{"formula": "CaMgTaN3", "sg": "P21/m", "xc": "PET-MAD-S 1.6 (machine-learned potential)", "remark": "without LO-TO splitting", "highest-frequency Γ mode without LO–TO splitting [cm-1]": 740}
{"formula": "Al2Sc2Y3N7", "sg": "R-3m, no. 166", "xc": "PBEsol", "remark": "doubtful: it relaxed to a cell whose proportions differ from the given one's by over 8%", "computed ε(lowest unoccupied) − ε(highest occupied) [eV]": 0.074}
{"formula": "CuCoNb", "sg": "Amm2, no. 38", "case": "iridium on the cobalt site (6-fold site), site fraction 1/12", "xc": "r²SCAN", "D(E) averaged from about 0.4 eV below to about 0.4 eV above EF [states/eV per atom]": 0.924, "near-EF spin polarization [%]": -11.26, "total spin moment per cell [Bohr magnetons]": 25.05, "largest atomic spin magnetic moment [Bohr magnetons]": 1.816}
{"formula": "BiSnSe3", "sg": "P21/m, no. 11", "case": "(010) facet, thickness t = 8.1 Å", "xc": "r²SCAN", "computed min. direct gap [eV]": 1.213}
{"formula": "Au2In", "sg": "I4/mcm", "xc": "r2SCAN+D3(BJ)-ATM", "formation energy [eV/atom]": -0.2}
{"formula": "NiCo5Cr2S8", "sg": "I-4m2, no. 119", "xc": "OFR2", "remark": "doubtful: it includes the strain energy of another functional's geometry", "formation energy [eV/atom]": -0.5}
{"formula": "AlCuZr", "sg": "P-62m, no. 189", "xc": "HSEsol", "D(E) averaged from about 0.2 eV below to about 0.2 eV above EF [states/eV per atom]": 0.272}
{"formula": "Cu2NiCo2", "sg": "I4mm, no. 107", "case": "(110) facet, thickness t = 3.5 Å", "xc": "HISS", "remark": "doubtful: the cells may be in different spin or electronic states, so their differences needn't come from the stated change", "net magnetization [Bohr magnetons per atom]": 0.9}
{"formula": "LiNbO3-type MgTiO3", "sg": "R3c", "case": "H substituting for O, 1 in 24", "xc": "r²SCAN", "total spin moment per cell [Bohr magnetons]": 1, "largest atomic spin magnetic moment [Bohr magnetons]": 0.529}
{"formula": "Sc5Zr3Mg6", "sg": "Amm2, no. 38", "xc": "SOGGA11", "cell volume per atom [Å³ per atom]": 25}
{"formula": "Nb2AsP", "sg": "C2, no. 5", "case": "neutral arsenic vacancy (site 2 of 2), pure-element reservoirs, 36-atom supercell", "xc": "BEEF-vdW", "remark": "doubtful: it includes the strain energy of another functional's geometry", "defect formation energy [eV]": 3.4}
{"formula": "Au2Nb3", "sg": "I4/mmm, no. 139", "case": "ruthenium on the gold site, site fraction 1/10", "xc": "r2SCAN+rVV10", "D(E) averaged from about 0.4 eV below to about 0.4 eV above EF [states/eV per atom]": 0.666}
{"formula": "tetragonal InTe", "sg": "I4/mcm", "xc": "HISS", "computed Eg [eV]": 0.5, "measured": "band gap = 0.4 eV (tetragonal TlSe-type, 77 K, scanning tunnelling spectroscopy)"}
{"formula": "AlRu6Zr5", "sg": "C2/m, no. 12", "case": "tantalum on the zirconium site (site 3 of 3), site fraction 1/10", "xc": "optB88-vdW", "D(E) averaged from about 0.4 eV below to about 0.4 eV above EF [states/eV per atom]": 0.287}
{"formula": "Zr2Si", "sg": "I4/mcm, no. 140", "case": "sodium on the silicon site, site fraction 1/8", "xc": "r²SCAN", "substitution energy [eV]": 5.1}
{"formula": "Y8C3NS4", "sg": "R-3m, no. 166", "xc": "r²SCAN", "unit-cell parameter a [angstrom]": 7.389, "cell parameter along the c axis [angstrom]": 18.94}
{"formula": "Nb4O5", "sg": "P42/nmc", "case": "(001) surface, 7.2 Å film", "xc": "r²SCAN", "specific surface energy [J/m²]": 2.1}
{"formula": "Ni2TiHfSi2", "sg": "P-4m2, no. 115", "xc": "PBEsol", "remark": "doubtful", "total (electronic + ionic) dielectric constant": 26}
{"formula": "As2Te3", "case": "neutral antisite arsenic on the tellurium sublattice (6-fold site) in a sheet, supercell size: 35 atoms", "xc": "rMS-RPBEl", "WF [eV]": 4.8}
{"formula": "RbLuO2", "sg": "P63/mmc", "xc": "HSE06", "computed min. direct gap [eV]": 5.115}
{"formula": "Sb4STe5", "sg": "Cm, no. 8", "case": "sheet, 1L", "xc": "HSE06+D3", "remark": "doubtful", "ionization potential (IP) [eV]": 5.1}
{"formula": "GaNb2N", "sg": "P63/mmc, no. 194", "case": "zinc on the gallium site, with 25% zinc", "xc": "optB86b-vdW", "D(E) averaged from about 0.4 eV below to about 0.4 eV above EF [states/eV per atom]": 0.503}
{"formula": "Y3Pd2Ga", "sg": "P4/mmm", "case": "Ti substituting for Y (8-fold site), 1 in 12", "xc": "PBEsol", "D(E) averaged from about 0.4 eV below to about 0.4 eV above EF [states/eV per atom]": 0.698}
{"formula": "NbTi5HfN7", "sg": "Imm2, no. 44", "xc": "r²SCAN", "D(E) averaged from about 0.4 eV below to about 0.4 eV above EF [states/eV per atom]": 0.413}